Within r²SCAN, GaAl5Sb5As (space group Pmm2) is found to have a hole effective mass (harmonic mean over directions) of 0.261 m_e and an enthalpy of mixing ΔH_mix from the Pmm2 end members GaAl₅As₆ and GaAl₅Sb₆ of 11.86 meV per atom.
In3GaP2Sb2 (space group Fmm2) was studied in r²SCAN (remark: doubtful: it includes the strain energy of another functional's geometry), where its enthalpy of formation equals -0.25 eV atom⁻¹.
Within PBEsol, a bismuth dopant on a silicon site (Bi_Si) in ordered Sn₀.₅Si₀.₅O₂ (space group I4̄, #82) (substituted fraction x = 1/5) is found to have an a of 5.390 Å, a unit cell dimension c of 7.832 Å, an average bond length at the dopant site (4 nearest neighbors) of 2.095 Å and a per-atom volume change ΔV/V_0 of 6.375 %.
A neutral missing sulfur atom (v_S) (site 3 of 6) in HgZn₇S₆Te₂ (space group P3m1, #156) (pure-element reservoirs, 48-atom supercell) was studied in PET-OMAD-S (machine-learned potential), where its formation energy E_f equals 1.25 eV.
M'-lutetium tantalate was studied in PBEsol, where its mean atomic volume equals 11.8 Å3/atom. Experimentally, LuTaO4 (P2/c) has a volume of 11.92 Å³/atom (diffraction).
AgCu₅Sn₂ (space group Amm2, #38) was studied in r²SCAN, where its mean density of states in a window of roughly ±0.4 eV centred on E_F equals 0.246 states/eV per atom.
Within PBE+D3(BJ), the ordered CdS₀.₅Se₀.₅ (112̄0) surface (space group P3m1, #156) (8.6 Å thick film) is found to have an IP of 6.06 eV.
SnSi5N8 (space group Pm) was studied in PET-OMat-S+D3(BJ) (machine-learned potential), where its S-wave velocity of the polycrystalline material equals 4.672 km/s and its Debye temperature derived from elastic moduli equals 691.1 K.
Within PBEsol, Fe substituting for Ni in cubic perovskite KNiF3 (space group Pm-3m) (1 in 6) (remark: doubtful: the moment doesn't fit the electron count, so bands are partly filled on this k-mesh) is found to have a total spin moment m_s of the cell of 2.427 μ_B and a maximum spin magnetic moment on a single atom of 3.670 μ_B.
Within PBEsol, a neutral missing fluorine atom (v_F) (next to 2 Mn and 1 Ni) in MnNiF₄ (space group Cmmm, #65) (pure-element reservoirs, 24-atom supercell) is found to have a formation energy E_f of 4.60 eV.
WMoSe₂Te₂ (space group Cm, #8) was studied in HSE06@PBE, where its computed E_g equals 1.16 eV.
Sb₂Te₃ (antimony telluride) (space group Pnma, #62) was studied in PBE+D3(BJ), where its a equals 12.49 Å, its b lattice parameter equals 4.217 Å, its unit cell dimension c equals 12.02 Å, its mass per unit volume equals 6.573 g/cm^3, its mean nearest-neighbour distance equals 2.911 Å and its mean spacing of neighbouring layers equals 6.245 Å. In the lab, Sb2Te3 (rhombohedral, R-3m) shows a density of 6.5 g/cm³.